With HSE12s, we obtain for NaHgSbSe4 (space group I-4) an average volume per atom of 34 A^3/atom.
Calculations on Rb2TeCl2Br4 (space group I4/m) with vdW-DF-C09 yield an average volume per atom of 32 A^3/atom.
Calculations on orthorhombic SiSn (space group Fmmm) with r²SCAN yield an average volume per atom of 28 A^3/atom.
Calculations on rhombohedral Al3In2P3Sb2 (space group R3m) with PET-OMAD-S (machine-learned potential) yield an average volume per atom of 26 A^3/atom.
Calculations on trigonal Al2BP3 (space group P3m1) with PET-OMat-S (machine-learned potential) yield an average volume per atom of 18 A^3/atom.
Calculations on WTiC (space group P-3m1) with r²SCAN yield an average volume per atom of 13 A^3/atom.
With HSE, we obtain for monoclinic CaPt2Y (space group C2) an average volume per atom of 23 A^3/atom.
With WC, we obtain for tetragonal Al2Ta (space group P4/mmm) an average volume per atom of 21 A^3/atom.
With rSCAN, we obtain for orthorhombic GeSiW2 (space group Cmmm) an average volume per atom of 15 A^3/atom.
With r²SCAN, we obtain for tetragonal CLu4S3 (space group I4/mmm) an average volume per atom of 18 A^3/atom.
In experiments on BaCrF6 (R-3m), the volume is 13.83 Å³/atom (diffraction). With r²SCAN, we obtain for rhombohedral BaCrF6 (space group R-3m) an average volume per atom of 14 A^3/atom.
With DFT-LDA, we obtain for tetragonal AgTaZn (space group P4/nmm) an average volume per atom of 16 A^3/atom.
With PET-MAD-S 1.6 (machine-learned potential), we obtain for hexagonal Sc2Si (space group P-62m) an average volume per atom of 20 A^3/atom.
As measured, CaO (Fm-3m) has a volume of 13.92 Å³/atom (300 K, diffraction). With PBEsol+D3, we obtain for cubic quicklime (CaO) (space group F-43m) an average volume per atom of 17 A^3/atom.
With r2SCAN+SOC, we obtain for orthorhombic Si6VW2 (space group Fmmm) an average volume per atom of 13 A^3/atom.
Experiment gives Cu2ZnSnS4 (I-4) a volume of 20.02 Å³/atom (293 K, diffraction). With SevenNet-l3i5 (machine-learned potential), we obtain for kesterite copper zinc tin sulfide an average volume per atom of 20 A^3/atom.
Calculations on zinc-blende SiGe (space group F-43m) (+1% biaxial strain in the (110) plane) with Tersoff (force field) yield an average volume per atom of 22 A^3/atom.
Calculations on hexagonal Al3Pt (space group P63/mmc) with GGA-PBEsol yield an average volume per atom of 16 A^3/atom.
Calculations on Zr3Sc3Ru2Pt4 (space group I4/mmm) with AM05 yield an average volume per atom of 17 A^3/atom.
With GGA-PBEsol, we obtain for tetragonal Ge3LaNi (space group I4mm) an average volume per atom of 18 A^3/atom.
With HSE, we obtain for tetragonal AlFeLa2O6 (space group I4/m) (remark: not the ground state) an average volume per atom of 11 A^3/atom.
With MACE-MPA-0+D3(BJ) (machine-learned potential), we obtain for Cd2SnGeP4 (space group I-4) (+1.2% biaxial strain in the (100) plane) an average volume per atom of 24 A^3/atom.
Experiment gives unstrained MoGe2 (Pnma) a volume of 15.65 Å³/atom (diffraction). With HSE, we obtain for tetragonal molybdenum digermanide (+1.6% [001] uniaxial strain) an average volume per atom of 15 A^3/atom.
Measurements on unstrained AlAs (F-43m) find a volume of 22.67 Å³/atom (diffraction). With SCAN, we obtain for B8 aluminum arsenide ((0001) in-plane biaxial strain of +2.4%) an average volume per atom of 19 A^3/atom.
Calculations on trigonal CdLiO2Rb (space group P3m1) with MACE-MPA-0 (machine-learned potential) yield an average volume per atom of 16 A^3/atom.
Calculations on tetragonal AgAlO4Si (space group I-4) with DFT-LDA yield an average volume per atom of 13 A^3/atom.
With PET-OMat-S (machine-learned potential), we obtain for NbNi (space group P4/mmm) an average volume per atom of 14 A^3/atom.
With HSEsol, we obtain for MnCr2Se4 (space group P-1) (remark: doubtful) an average volume per atom of 20 A^3/atom.
With r²SCAN, we obtain for Cd4As5P3 (space group P2) an average volume per atom of 24 A^3/atom.
With GGA-PBEsol, we obtain for tetragonal CdHg2Te5Zn2 (space group I-4m2) an average volume per atom of 32 A^3/atom.
Calculations on RbGaH4 (space group F-43m) with r²SCAN yield an average volume per atom of 18 A^3/atom.
With r²SCAN, we obtain for trigonal Fe5In (space group P-3m1) an average volume per atom of 13 A^3/atom.